Calculated properties

Task: estimate the DFT-PBEsol result for SiC (I212121).
Answer: shear modulus (VRH average) 116.8 GPa, Hill-averaged Young's modulus 291.3 GPa, Hill-averaged Poisson ratio 0.247, empirically predicted hardness H$_V$ 17.64 GPa, isotropic aggregate V$_P$ 10.64 km s⁻¹ and transverse sound velocity v$_t$ of the polycrystalline aggregate 6.171 km s⁻¹
Experiment gives SiC (4H, P63mc) a Poisson's ratio of 0.14 (single crystal, 298 K). Experiment gives SiC (alpha, P63mc) a Knoop hardness of 2480 kgf/mm² (abrasive grade, about 98% SiC). Experiment gives SiC (phase not stated) a shear modulus of 168.3 GPa (298 K, sample density 3.128 g/cm3), a longitudinal speed of sound of 11400 m/s (ceramic, sintered, high density plate, ultrasound) and a transverse speed of sound of 7485 m/s (ceramic). Experiment gives SiC (α, P63mc) a Young's modulus of 414 GPa (ceramic).

Task: estimate the DFT-PBE result for Ag$_3$AsSe$_3$ (R3c, #161) (ε$_{biax}$ = -1% in the (0001) plane).
Answer: electron effective mass 0.37 m0

Task: estimate the RPBE result for VTi$_3$Si$_8$ (Pmm2, #25).
Answer: ΔE$_f$ -0.45 eV/atom

Task: estimate the r²SCAN+D3(BJ)-ATM result for LiPTeO$_6$ (Imma, #74).
Answer: ΔE$_f$ -1.59 eV/atom

Q: What does RPBE give for L12 MnNi$_3$ (Pm$\bar{3}$m, #221) (ε$_{biax}$ = -2.25% in the (001) plane)?
A: The electronic DOS in a window of about ±0.2 eV centered on the Fermi energy is 1.029 states/eV per atom, the ⟨v$_F$⟩ is 2.566 10⁵ m/s, the near-E$_F$ spin polarization is 6.87 % and the maximum local spin moment is 3.116 μ_B.
As measured, unstrained MnNi3 (Pm-3m) has an ordered moment of 3.18 μB (for Mn, ordered alloy, average Mn moment).

Task: estimate the DFT-PBEsol result for RuCuAl$_2$ (P4/mmm, #123).
Answer: ΔE$_f$ -0.48 eV/atom

Q: What does GFN1-xTB (tight binding) give for GeSi$_2$N$_4$ (Imma, #74) ((001)-plane biaxial strain: +1.6%, cell clamped out of plane)?
A: The theoretical E$_g$ is 1.15 eV.

Task: estimate the DFT-PBEsol result for Mn$_2$PtPd (Pmmm, #47) (+1.2% axial strain in the [100] direction).
Answer: lattice parameter a 2.788 Å, lattice constant b 3.632 Å, cell parameter along the c axis 5.528 Å, theoretical density 12.20 g/cm³, average nearest-neighbor distance 2.672 Å and minimum first-shell coordination distance d$_{min}$ of Pt 2.669 Å

Q: What does DFT-PBE give for cubic perovskite SrTiO$_3$?
A: The bulk modulus B$_0$ is 169 GPa.
In the lab, SrTiO3 (Pm-3m) shows a bulk modulus of 176 GPa (298 K, isothermal).

Q: What does MACE-MPA-0 (machine-learned potential) give for Li$_2$AuBi (F$\bar{4}$3m, #216)?
A: The average volume per atom is 19.6 A^3/atom.
Experimentally, it has a volume of 18.38 Å³/atom (diffraction).

Q: What does DFT (LDA) give for Fe3CoB4 (Pm)?
A: The electronic DOS in a window of about ±0.2 eV centered on the Fermi energy is 0.701 states/eV per atom, the near-E$_F$ spin polarization is -70.05 % and the maximum local spin moment is 1.278 μ_B.

Task: estimate the PET-OMat-S (machine-learned potential) result for YZn2Si2 (P-3m1).
Answer: average volume per atom 19.5 A^3/atom

Task: estimate the MACE-MPA-0 (machine-learned potential) result for WNbCSi (R3m, #160) (ε$_{biax}$ = +1.2% in the (0001) plane).
Answer: average volume per atom 13.5 A^3/atom

Task: estimate the PET-OMat-S (machine-learned potential) result for TiNiCuAl (P4mm).
Answer: bulk modulus B$_0$ 134 GPa

Task: estimate the DFT-PBE result for Na3BrI2 (P-3m1) (+3% biaxial strain in the (0001) plane).
Answer: average volume per atom 33.2 A^3/atom

Task: estimate the DFT-PBEsol result for In$_2$AlP$_2$Sb (P3m1, #156).
Answer: average volume per atom 26.3 A^3/atom